Calculations on CsRb2LaF6(010) in #12 (14.0 Å thin film) with hybrid DFT (HSE06) yield an electron affinity of 1.33 eV. Calculations on nickel substituting for rhodium (Ni_Rh) in a sheet of RhAlCl6 (1/4 substitution) with HSEsol yield a theoretical widest gap near the Fermi level of 2.879 eV, a net spin moment of the cell of 1 μB and a largest spin moment on one atom of 1.398 μB. In the lab, YScO3 (amorphous) shows a band gap of 6.0 eV (film). With optB88-vdW, we obtain for niobium substituting for yttrium (Nb_Y) in yttrium scandate in #62 (12.5% Nb substitution) a theoretical widest gap near the Fermi level of 3.208 eV and a theoretical gap between filled and empty levels of 0.505 eV. Calculations on La2PtAl in #160 with MACE-MPA-0 (machine-learned potential) yield a formation energy of -0.73 eV per atom. With PET-MAD-S 1.6 (machine-learned potential), we obtain for germanium substituting for aluminum (Ge_Al) in C15 lanthanum dialuminide (1/16 substitution) a substitution energy of -0.22 eV. Calculations on phosphorus substituting for oxygen (P_O) (4-fold site) in TiTa3O6 in #148 (1/24 substitution) with DFT (PBEsol) (remark: doubtful) yield a net spin moment of the cell of 0.493 μB and a largest spin moment on one atom of 0.023 μB. With hybrid DFT (HSE06), we obtain for TiGa(001) in #141 (4.8 Å thin film) a theoretical band gap of 0.00 eV. Calculations on ordered Ta0.25Nb0.75Fe3 in #229 with OFR2 (remark: doubtful: it includes the strain energy of another functional's geometry) yield an energy of mixing from NbFe3 and TaFe3 in the Pm-3m structure of 0.036 meV/atom. With hybrid DFT (HSE06), we obtain for zinc substituting for mercury (Zn_Hg) in Pd5HgP in #123 (1/4 substitution) (remark: doubtful: it includes the strain energy of another functional's geometry) a substitution energy of -0.68 eV. With hybrid DFT (HSE06), we obtain for ordered AlSb0.5P0.5 in #115 a bulk modulus of 71 GPa. Calculations on arsenic substituting for oxygen (As_O) in quicklime (1/16 substitution) with MACE-MPA-0 (machine-learned potential) yield a substitution energy of 7.33 eV. Calculations on neutral arsenic on the antimony site (As_Sb) (site 2 of 3) in In7GaAs5Sb3 in #6 (supercell size: 32 atoms) with SOGGA yield a theoretical gap between filled and empty levels of 0.000 eV. Calculations on the neutral magnesium vacancy (V_Mg) in MgAgSn in #139 (relative to the pure elements, supercell of 30 atoms) with hybrid DFT (HSE06) (remark: doubtful: it includes the strain energy of another functional's geometry) yield a formation energy of 0.85 eV. With optPBE-vdW, we obtain for HgZn4S3Te2(010) in #8 (8.1 Å thin film) an ionization potential of 5.76 eV. Calculations on MnFeCo2Ni4 in #115 with PBEsol+DMFT yield a largest lasting moment of a d shell in the paramagnet of 3.377 μB and a largest instantaneous moment of a d shell of 3.577 μB. Calculations on silicon substituting for germanium (Si_Ge) in Sc4Ru7Ge6 in #229 (1/12 substitution) with r²SCAN+SOC yield a substitution energy of -0.40 eV. Calculations on V4Cr5(110) in #139 (12.2 Å thin film) with HISS (remark: doubtful: it includes the strain energy of another functional's geometry) yield a surface energy of 3.32 J/m². With r²SCAN+D3(BJ), we obtain for a neutral Mo vacancy (next to 4 S and 2 Se) in TiMo3S7Se in Pm (24-atom cell) a mean outward shift of the defect site's first shell of neighbours of 0.044 Å and a largest shift of a host atom of 0.442 Å. With DFT (PBEsol), we obtain for the (100) surface of VRh2Ga in I4/mmm (3.9 Å film) a net magnetic moment of 0.20 μB per atom. With DFT (PBEsol), we obtain for CoPtNi2(100) in #119 (9.0 Å thin film) a theoretical band gap of 0.00 eV. With PET-OMAD-S (machine-learned potential), we obtain for Au4Cu2Zn3 in #12 a formation energy of -0.17 eV per atom. In experiments on undoped InS (Pnnm), the band gap is 1.9 eV (single crystal, 300 K, optical measurements). With hybrid DFT (HSE06), we obtain for gallium substituting for sulfur (Ga_S) in orthorhombic indium monosulfide (1/16 substitution) (remark: doubtful) a theoretical widest gap near the Fermi level of 0.237 eV and a theoretical gap between filled and empty levels of 0.000 eV. With MACE-MPA-0 (machine-learned potential), we obtain for CaPtGeSi2 in #107 a lowest optical phonon at the zone centre (negative if imaginary) of 79.02 cm⁻¹. Measurements on LaCl3 (P63/m) find a band gap of 7.0 eV. Calculations on hexagonal lanthanum(III) chloride with hybrid DFT (HSE06) yield a theoretical band gap of 5.81 eV.